DFT results

Calculations on RuCuAl4 (P4/nmm) ((001) in-plane biaxial strain of -1%) with GGA-PBE yield a theoretical E_gap of 0.0 eV.
With LDA, we obtain for a sheet of MoSeTe an ionisation energy of 5.3 eV.
With GGA-PBE, we obtain for GaAl2N3 (P3m1) a CBM effective mass of 0.26 mₑ.
Calculations on BC8 Si (at a pressure of 4.5 GPa) with GGA-PBE yield a mean atomic volume of 18 Å3/atom. Experiment gives Si (Ia-3) at ambient pressure a volume of 18.26 Å³/atom (diffraction).